rhombohedral Pd3S8 in R-3 by r²SCAN => unit cell dimension a 8.400 Å, unit cell dimension c 9.884 Å
tetragonal ordered Mg0.5Zn0.5Se in I-42d, indium substituting for magnesium, 1 in 8 by r²SCAN => unit cell dimension a 5.859 Å, unit cell dimension c 11.59 Å, average of the 4 shortest interatomic distances from the doping site 2.744 Å, atomic volume change ΔΩ/Ω0 1.814 %
monoclinic rhenium dioxytrifluoride (ReO2F3) in P21/c by r2SCAN+rVV10 => unit cell dimension a 5.363 Å, cell parameter along the b axis 4.816 Å, unit cell dimension c 12.34 Å
Ti6ZnBi in P-6m2 by r²SCAN => unit cell dimension a 5.825 Å, unit cell dimension c 4.743 Å
rhombohedral H2S2SeTh2 in R-3m by r2SCAN+D3(BJ) => unit cell dimension a 4.020 Å, unit cell dimension c 30.70 Å, density 7.062 g/cc, nearest-neighbor distance averaged over all atoms 2.552 Å, average interlayer distance d 10.23 Å
InGa3P3Sb in Pmm2, As substituting for Sb, 1 in 4 by r²SCAN => unit cell dimension a 4.003 Å, cell parameter along the b axis 8.113 Å, unit cell dimension c 5.686 Å, average of the 4 shortest interatomic distances from the doping site 2.539 Å, atomic volume change ΔΩ/Ω0 -1.405 %
cubic BRh3Zr in Pm-3m by r²SCAN => unit cell dimension a 4.110 Å [observed: a = 4.094 Å (polycrystal)]
Sc3Zr in C2/m, Ti substituting for Sc (site 1 of 3), 1 in 24 by r²SCAN => unit cell dimension a 6.502 Å, cell parameter along the b axis 6.502 Å, unit cell dimension c 9.607 Å, average of the 12 shortest interatomic distances from the doping site 3.164 Å, atomic volume change ΔΩ/Ω0 -1.118 %
CaNiO3 in R-3c, Na substituting for Ca, 1 in 8 by r²SCAN => unit cell dimension a 5.286 Å, unit cell dimension c 12.38 Å, average of the 3 shortest interatomic distances from the doping site 2.206 Å, atomic volume change ΔΩ/Ω0 -0.528 %
orthorhombic As2In3Sb in Pmm2, selenium substituting for arsenic (site 2 of 3), 12.5% Se by r²SCAN => unit cell dimension a 4.449 Å, cell parameter along the b axis 13.41 Å, unit cell dimension c 6.260 Å, average of the 4 shortest interatomic distances from the doping site 2.782 Å, atomic volume change ΔΩ/Ω0 1.472 %
A15 InNb3, lead substituting for indium, 1 in 8 by r²SCAN => unit cell dimension a 5.313 Å, average of the 12 shortest interatomic distances from the doping site 2.992 Å, atomic volume change ΔΩ/Ω0 0.349 %
InGa4Al3Sb8 in Cm, Se substituting for Sb (site 2 of 8), 1 in 24 by r²SCAN => unit cell dimension a 7.602 Å, cell parameter along the b axis 4.385 Å, unit cell dimension c 28.73 Å, average of the 4 shortest interatomic distances from the doping site 2.696 Å, atomic volume change ΔΩ/Ω0 -0.001 %
monoclinic ordered Hf0.6Zr0.4N in Cm by r²SCAN => unit cell dimension a 6.021 Å, cell parameter along the b axis 3.480 Å, unit cell dimension c 14.34 Å
Zr2Si in I4/mcm, Sr substituting for Zr, 1 in 16 by GGA-PBEsol => unit cell dimension a 6.601 Å, unit cell dimension c 5.322 Å, average of the 15 shortest interatomic distances from the doping site 3.271 Å, atomic volume change ΔΩ/Ω0 2.511 %
rhombohedral ordered Ga0.375Al0.625P0.5As0.5 in R3m by r²SCAN => unit cell dimension a 3.940 Å, unit cell dimension c 77.19 Å
Sr3Ga2As4 in C2/c by HSE => unit cell dimension a 13.57 Å, cell parameter along the b axis 10.52 Å, unit cell dimension c 6.828 Å, density 4.783 g/cc, nearest-neighbor distance averaged over all atoms 2.685 Å, angle between the a and c axes of the conventional cell 90.21 deg [observed: density 4.847 g/cm³ (single crystal, 200 K, calculated from X-ray cell)]
tetragonal Pt2RhSc in P4/mmm, tantalum substituting for scandium, 1 in 8 by r²SCAN => unit cell dimension a 3.919 Å, unit cell dimension c 3.998 Å, average of the 12 shortest interatomic distances from the doping site 2.758 Å, atomic volume change ΔΩ/Ω0 -0.302 %
α-diplatinum silicide, manganese substituting for platinum, 1 in 16 by r²SCAN => unit cell dimension a 4.009 Å, unit cell dimension c 5.669 Å, average of the 10 shortest interatomic distances from the doping site 2.638 Å, atomic volume change ΔΩ/Ω0 -1.690 %
monoclinic ordered In0.5Ga0.5S0.5Se0.5 in C2/m, germanium substituting for gallium, 1 in 6 by r2SCAN+D3(BJ) => unit cell dimension a 10.97 Å, cell parameter along the b axis 3.850 Å, unit cell dimension c 9.756 Å, average of the 4 shortest interatomic distances from the doping site 2.542 Å, atomic volume change ΔΩ/Ω0 -0.950 %
orthorhombic BaHf2O6Pb in Amm2, gallium substituting for lead, 1 in 4 by HSE => unit cell dimension a 8.256 Å, cell parameter along the b axis 5.847 Å, unit cell dimension c 5.938 Å, mean nearest-neighbor distance dNN of the dopant site 1.965 Å, atomic volume change ΔΩ/Ω0 -0.927 %
monoclinic Br2CsIn in C2/c by r²SCAN => unit cell dimension a 10.53 Å, cell parameter along the b axis 9.540 Å, unit cell dimension c 8.150 Å
orthorhombic Ge4Si3 in Imm2 by r²SCAN => unit cell dimension a 3.936 Å, cell parameter along the b axis 3.936 Å, unit cell dimension c 38.95 Å
trigonal GeSb3ScTe7 in P3m1 by r2SCAN+rVV10 => unit cell dimension a 4.237 Å, unit cell dimension c 24.04 Å
trigonal HfSe8SnZr2 in P-3m1, niobium substituting for hafnium, 1 in 4 by r2SCAN+D3(BJ) => unit cell dimension a 3.777 Å, unit cell dimension c 24.73 Å, average of the 6 shortest interatomic distances from the doping site 2.643 Å, atomic volume change ΔΩ/Ω0 -0.757 %
tetragonal P2SbTi5 in I4/mcm, chlorine substituting for phosphorus, 12.5% Cl by r²SCAN => unit cell dimension a 6.574 Å, unit cell dimension c 11.76 Å, average of the 9 shortest interatomic distances from the doping site 2.611 Å, atomic volume change ΔΩ/Ω0 0.345 %
orthorhombic zinc diphosphide (ZnP2) in Pna21, arsenic substituting for phosphorus (site 1 of 2), 1 in 16 by r²SCAN => unit cell dimension a 9.245 Å, cell parameter along the b axis 5.130 Å, unit cell dimension c 5.029 Å, average of the 4 shortest interatomic distances from the doping site 2.375 Å, atomic volume change ΔΩ/Ω0 1.054 %
rhombohedral CsF3In in R-3, bromine substituting for fluorine, 1 in 18 by GGA-PBEsol => unit cell dimension a 6.687 Å, unit cell dimension c 16.40 Å, mean nearest-neighbor distance dNN of the dopant site 2.634 Å, atomic volume change ΔΩ/Ω0 4.842 %
tetragonal HfNbZn2 in P4/mmm by r²SCAN => unit cell dimension a 4.135 Å, unit cell dimension c 3.917 Å
trigonal ordered InP0.5As0.375Sb0.125 in P3m1 by r²SCAN => unit cell dimension a 4.274 Å, unit cell dimension c 28.20 Å
LaCuZnGa2 in I-4m2 by r²SCAN => unit cell dimension a 4.287 Å, unit cell dimension c 10.30 Å, density 7.146 g/cc, nearest-neighbor distance averaged over all atoms 2.666 Å, minimum interatomic distance 2.511 Å
monoclinic BeSb2 in C2/c, tellurium substituting for antimony (site 2 of 5), 1 in 32 by r²SCAN => unit cell dimension a 11.91 Å, cell parameter along the b axis 11.93 Å, unit cell dimension c 9.353 Å, average of the 2 shortest interatomic distances from the doping site 2.495 Å, atomic volume change ΔΩ/Ω0 0.203 %
Rh2O3 in Pbcn by r²SCAN => unit cell dimension a 7.265 Å, cell parameter along the b axis 5.183 Å, unit cell dimension c 5.389 Å, density 8.308 g/cc, nearest-neighbor distance averaged over all atoms 2.003 Å, minimum interatomic distance 1.988 Å [observed: a = 7.243, b = 5.169, c = 5.381 Å (diffraction, on the paper's own axes), density 8.36 g/cm³ (II, orthorhombic Pbna, 298 K, X-ray density)]